Computed values

GGA-PBEsol run on Cs2SrCdCl6 in Fm-3m, (110) biaxial strain, ε = +1.6% (remark: without LO-TO splitting) finished: maximum zone-center phonon frequency (no LO-TO splitting) = 276 cm⁻¹
GGA-PBEsol run on half-Heusler ZrPtPb finished: E_form = -0.75 eV per atom
PBEsol+D3(BJ) run on Si3H12GaN in R3m finished: electron effective mass m* = 1.18 mₑ
SevenNet-0 (machine-learned potential) run on MAX-phase Hf2SnN finished: elastic stiffness c44 = 44.98 GPa, VRH Poisson's ratio = 0.354, longitudinal wave velocity of the polycrystalline aggregate = 4.088 km/s, S-wave velocity of the polycrystalline material = 1.941 km/s, Debye temperature (elastic) = 253.4 K
GGA-PBEsol run on AlYSn2 in I4/mmm finished: bulk resistivity × MFP, directional mean = 13.98 10⁻¹⁶ Ω m², in-plane ρ_0 × λ (⊥ c) = 13.14 10⁻¹⁶ Ω m², ρλ product along [001] = 16.02 10⁻¹⁶ Ω m², VRH Poisson's ratio = 0.280, longitudinal wave velocity of the polycrystalline aggregate = 4.236 km/s, S-wave velocity of the polycrystalline material = 2.343 km/s
PET-OMAD-S+D3(BJ) (machine-learned potential) run on wurtzite MgTe, (0001) biaxial strain, ε = +0.75% finished: V/N = 32.3 Å³/atom [measured: unstrained MgTe (P63mc): volume 32.42 Å³/atom (diffraction)]
SevenNet-0+D3(BJ) (machine-learned potential) run on Y2TaNbO8 in P2 finished: S-wave velocity of the polycrystalline material = 3.126 km/s, Debye temperature (elastic) = 449.6 K
rVV10 run on ZrV2S4Se2 in P-3m1, (0001) biaxial strain, ε = -1.5% finished: V/N = 20.4 Å³/atom
r²SCAN run on CrF6 in R-3, at 2 GPa finished: calculated direct band gap = 2.135 eV
MEAM (force field) run on TiPd2 in I4/mmm, [001] axis strained uniaxially by -3% finished: V/N = 15.0 Å³/atom
HSE run on Rb2LiInF6 in Fm-3m (remark: without LO-TO splitting) finished: maximum zone-center phonon frequency (no LO-TO splitting) = 492 cm⁻¹
HSE run on HfTiSSe3 in P3m1, at 1.5 GPa (remark: doubtful) finished: calculated band-gap energy = 0.33 eV